Computed values

With PBE, we obtain for GaP (P63mc) (on the lattice of InP) (remark: without LO-TO splitting) a highest Γ-point phonon frequency of 265 cm^-1. Experimentally, unstrained GaP (F-43m) has a highest zone-centre phonon of 364.8 cm⁻¹ (far-infrared ellipsometry).

With SevenNet-0+D3(BJ) (machine-learned potential), we obtain for Ga2TeSe (R3m) (under 4 GPa pressure) (remark: without LO-TO splitting) a highest Γ-point phonon frequency of 304 cm^-1.